Calculated properties

The (001) surface plane of EuI2 (europium(II) iodide) (Pnma) (thickness t = 8.2 Å) was studied in HSE06 hybrid DFT, where its net moment equals 2.3 μB/atom. MgYbGa4 (P-6m2) was studied in DFT (PBEsol), where its bulk modulus equals 65 GPa. Within rev-vdW-DF2, zirconium replacing niobium (Zr_Nb) in NbHf2C3 (P-3m1) (1/4 substitution) (remark: doubtful: it includes the strain energy of another functional's geometry) is found to have a substitution energy of -0.6 eV. Pu2SOF2 (P-4m2) was studied in BEEF-vdW (remark: doubtful: it includes the strain energy of another functional's geometry), where its energy of mixing from PuOF and PuSF in the P4/nmm structure equals 196.7 meV/atom. Within DFT (PBEsol), Ag3Pd2Mg4 (P-3m1) is found to have a lowest optical phonon at the zone centre (negative if imaginary) of 62.06 cm⁻¹. Nb5Si3 (pentaniobium trisilicide) (Fmmm) was studied in MS-PBEl, where its density of states within about 0.4 eV of the Fermi level equals 0.400 states/eV per atom. Within r2SCAN+D3(BJ), a neutral hydrogen interstitial (H_i) in In6Ag3Sr2 (P31m) (cell size N_atoms = 33) is found to have a density of states within about 0.4 eV of the Fermi level of 0.375 states/eV per atom. Within r2SCAN meta-GGA, As substituting for S (site 4 of 6) in HfSnS3Se (P3m1) (1 in 18) (remark: doubtful: the moment doesn't fit the electron count, so bands are partly filled on this k-mesh) is found to have a net spin moment of the cell of 0.822 μB and a largest spin moment on one atom of 0.285 μB. Indium replacing copper (In_Cu) in triclinic copper tungstate (1/4 substitution) was studied in HSE06 hybrid DFT (remark: not the ground state), where its calculated gap between filled and empty levels equals 0.859 eV, its net spin moment of the cell equals 2 μB and its largest spin moment on one atom equals 0.795 μB. a Sn3InAg(001) slab (C2/m) (thickness t = 11.6 Å) was studied in r2SCAN meta-GGA, where its mean distance to the nearest neighbour equals 2.802 Å, its distance between the film's outermost nuclei equals 9.193 Å and its shortest distance between two atoms equals 2.729 Å. Titanium replacing yttrium (Ti_Y) in Ag2YSi2 (I4/mmm) (1/5 substitution) was studied in DFT (PBEsol), where its density of states within about 0.4 eV of the Fermi level equals 0.290 states/eV per atom, its spin polarisation near the Fermi level equals 2.79 % and its largest spin moment on one atom equals 0.192 μB. Within HSE06 hybrid DFT, rhombohedral bismuth ferrite (R3c) is found to have a calculated widest gap near the Fermi level of 3.514 eV, a calculated gap between filled and empty levels of 3.514 eV and a largest spin moment on one atom of 4.065 μB. When it is measured, the ordered moment is 4.11 μB (rhombohedrally distorted perovskite, single crystal, for Fe). The (110) surface of ScPt2Zn (P4/mmm) (9.3 Å film) was studied in HSEsol, where its density of states within about 0.2 eV of the Fermi level equals 0.247 states/eV per atom. Within HSE06 hybrid DFT, a (001)-oriented slab of CuPd3Ba3 (around 15 Å in thickness, indices relative to the ordered structure's axes, outermost Pd exchanged for Pt) is found to have a calculated band gap of 0.0 eV. Within r2SCAN+SOC, an Ag5Zr(110) slab (C2/m) (thickness t = 11.0 Å) is found to have a work function of 4.1 eV. The (100) surface of Co2B (I4/mcm) (9.8 Å film) was studied in vdW-DF2, where its work function equals 4.2 eV. Boron replacing nitrogen (B_N) (next to 3 Hf, 2 Ti and 1 Zr) in Ti2ZrHf5N4 (P1) (1/12 substitution) was studied in DFT (PBEsol), where its density of states within about 0.4 eV of the Fermi level equals 0.478 states/eV per atom. Within DFT-LDA, Ga5N3As2 (C2) (remark: doubtful: it includes the strain energy of another functional's geometry) is found to have an energy of formation of -0.4 eV/atom. Within r2SCAN meta-GGA, PdSrP (Amm2) is found to have a density of 5.652 g/cm³, a mean distance to the nearest neighbour of 2.681 Å, a lattice constant a of 4.457 Å, a lattice constant b of 4.139 Å, a lattice constant c of 7.168 Å and a mean distance from Sr to its 10 nearest neighbours of 3.267 Å. RuCr4 (I4/m) was studied in MACE-MPA-0 (machine-learned potential) (remark: without LO-TO splitting), where its top optical phonon equals 249 cm-1. Within r2SCAN meta-GGA, PbSbO2I (Cmcm) (remark: doubtful) is found to have a hole mass (harmonic mean over directions) of 0.902 m_e. Within DFT (PBEsol), a ZnBeS2(100) slab (Pna21) (thickness t = 9.3 Å) is found to have an ionization energy of 6.2 eV. Within DFT (PBEsol), Au substituting for Mg in chalcopyrite MgSiAs2 (I-42d) (1 in 16) (remark: doubtful: the moment doesn't fit the electron count, so bands are partly filled on this k-mesh) is found to have a net spin moment of the cell of 0.744 μB and a largest spin moment on one atom of 0.105 μB. Within AM05, Ni3C (nickel carbide) (P6322) is found to have a density of states within about 0.4 eV of the Fermi level of 0.694 states/eV per atom.